Computed values

At the revPBE level, SnGe (space group F-43m, no. 216) shows an average volume per atom of 31.3 Å^3/atom. According to SevenNet-0 (machine-learned potential), Ce2SnSiO8 (space group I-4m2, no. 119) (+2% biaxial strain in the (110) plane) has an average volume per atom of 14.4 Å^3/atom. According to DFT (PBE), Ag2InGaTe4 (space group Aem2, no. 39) has an average volume per atom of 33.5 Å^3/atom. At the PET-OMat-S (machine-learned potential) level, ZrTi3O8 (space group C222, no. 21) (-2.4% biaxial strain in the (100) plane) shows an average volume per atom of 12.2 Å^3/atom. According to r²SCAN+rVV10, TaSTe (space group R3m) has an average volume per atom of 23.2 Å^3/atom. According to PBE+D3(BJ), WPtS4 (space group P2/m) has an average volume per atom of 18.3 Å^3/atom. At the DFT (r2SCAN) level, CdMnSe2 (space group Pm, no. 6) (+3% biaxial strain in the (100) plane) shows an average volume per atom of 27.9 Å^3/atom. At the DFT (PBEsol) level, PdNi2 (space group Immm) (-2% biaxial strain in the (010) plane) shows an average volume per atom of 11.7 Å^3/atom. At the MACE-MPA-0 (machine-learned potential) level, Co2PdFe (space group P2_1/m, no. 11) shows an average volume per atom of 12.5 Å^3/atom. At the rev-vdW-DF2 level, HfSSe (space group P3m1, no. 156) shows an average volume per atom of 23.5 Å^3/atom. At the r²SCAN+rVV10 level, ReSTe (space group P-6m2, no. 187) shows an average volume per atom of 21.4 Å^3/atom. Experiment gives ReSTe (F-43m) a volume of 21.19 Å³/atom (diffraction). At the DFT (PBE) level, VHf (space group Pm-3m) (remark: not the ground state) shows an average volume per atom of 18.4 Å^3/atom. According to DFT (PBEsol), Ti3CN2 (space group C2/m, no. 12) has an average volume per atom of 9.5 Å^3/atom. According to DFT (PBEsol), CaHfNi4Si4 (space group C2/m, no. 12) has an average volume per atom of 14.0 Å^3/atom. At the DFT (PBE) level, germanium monosulfide (space group P6_3mc, no. 186) shows an average volume per atom of 25.7 Å^3/atom. Measurements on GeS (Pnma) find a volume of 20.48 Å³/atom (diffraction). According to DFT (r2SCAN), K2SbNbO6 (space group Pm) has an average volume per atom of 12.7 Å^3/atom. According to DFT (PBE), R8 germanium has an average volume per atom of 21.6 Å^3/atom. When Ge (Fd-3m) is measured, the volume is 22.64 Å³/atom (298 K, diffraction). At the DFT (PBE) level, rocksalt magnesium sulphide shows an average volume per atom of 17.8 Å^3/atom. In the lab, it shows a volume of 17.61 Å³/atom (diffraction). At the DFT (PBEsol) level, WMo (space group Imma, no. 74) shows an average volume per atom of 15.5 Å^3/atom. According to DFT (PBEsol), CdZnO2 (space group P3m1, no. 156) (-2.25% biaxial strain in the (0001) plane) has an average volume per atom of 13.6 Å^3/atom. According to rigid-ion Morse (force field), Li8SiGeO8 (space group Amm2, no. 38) has an average volume per atom of 9.5 Å^3/atom. At the MACE-MPA-0 (machine-learned potential) level, MnPd2 (space group Pnma, no. 62) (-2% biaxial strain in the (001) plane) shows an average volume per atom of 15.0 Å^3/atom. At the WC level, zinc sulphide (space group P6_3mc, no. 186) (started as P63mc (form 1)) shows an average volume per atom of 19.1 Å^3/atom. In experiments on ZnS (16-layer polytype, P63mc), the volume is 19.78 Å³/atom (diffraction). At the DFT (PBEsol) level, Rh5B4 (space group P6_3/mmc, no. 194) (at 10 GPa) shows an average volume per atom of 10.3 Å^3/atom. In experiments on Rh5B4 (P63/mmc) at ambient pressure, the volume is 10.72 Å³/atom (diffraction).